Computed values

* cubic perovskite CsSnBr3: r²SCAN+rVV10 theoretical bandgap energy 0.45 eV
* cubic ZrNi4Sn (F-43m): r2SCAN density ρ 9.11 g/cm3, decomposition energy (negative if stable) 29 meV atom⁻¹, cohesive energy E_c 4.95 eV atom⁻¹, Fermi-level density of states 0.83 per eV per atom
* orthorhombic SrSnO3 (Pnma): PBEsol compression modulus 152 GPa
* tetragonal Ti2MoZn (P4/mmm): r2SCAN theoretical bandgap energy 0.00 eV
* tetragonal Cd2GeSe4 (I-4), (001) slab, slab: large: the study of adsorption in HSE06+D4 (starting from r²SCAN's structures) hydrogen adsorption energy E_ads at the HSE06-D4 level 0.71 eV
* cubic La3Pd6Ga2 (Im-3m): r2SCAN (remark: the magnetic order is undecided) net magnetization 0.00 μB/atom
* rhombohedral KLaS2 (R-3m): PBEsol ΔSCF, scaled to measurement estimated lowest 4f→5d absorption energy of Ce³⁺ 2.75 eV
* rhombohedral ScInF6 (R-3), (01-12) slab: r2SCAN (remark: may be polar) specific surface energy 1.73 J m⁻²
* Ga4O2(BO4)(BO3) (Pmn21): r2SCAN ΔH_f -2.14 eV atom⁻¹
* LiLaBi (P63/mmc): r²SCAN+rVV10 theoretical bandgap energy 0.00 eV
* B19 TiPd (Pmma): r2SCAN average volume per atom 15.5 Å3/atom [measured: TiPd (Pm-3m): volume = 16.08 Å³/atom (diffraction)]
* orthorhombic SrCaMgP2 (Cmc21), sodium-on-calcium substitution: a hydrogen-like model (on r²SCAN+rVV10's band mass) (remark: a hydrogen-like estimate) acceptor ionization energy 0.03 eV, distance of the deepest charge transition level from the closer band edge 0.03 eV
* orthorhombic InGa2N3 (Cmc21): G0W0@r²SCAN bandgap calculated with G0W0 2.32 eV
* orthorhombic LiNiVO4 (Imma): HSE06 largest site-resolved magnetic moment 1.70 Bohr magnetons, saturation magnetisation μ_0M_s 0.00 T, ferromagnetic stabilization energy relative to the lowest competing magnetic order -2 meV per magnetic atom
* wolframite-type ScTaO4, (010) slab: band alignment (HSE06, as a correction to r²SCAN) CBO with respect to cubic SiC (HSE06) 2.05 eV, hole barrier height Φ_h from cubic-phase SiC (HSE06) 1.54 eV, min(CBO, VBO) vs. cubic SiC (HSE06, most stable face) 1.54 eV
* Ba2GeTe4 (P21/m): r²SCAN+rVV10 average volume per atom 37.9 Å3/atom